Computed values

1. gallium(III) arsenide [P6$_{3}$/mmc]: MACE-MPA-0 (machine-learned potential) formation energy -0.03 eV/atom; vs measured: GaAs (F-43m): formation enthalpy = -87.8 kJ/mol (at 298 K, by tin solution calorimetry)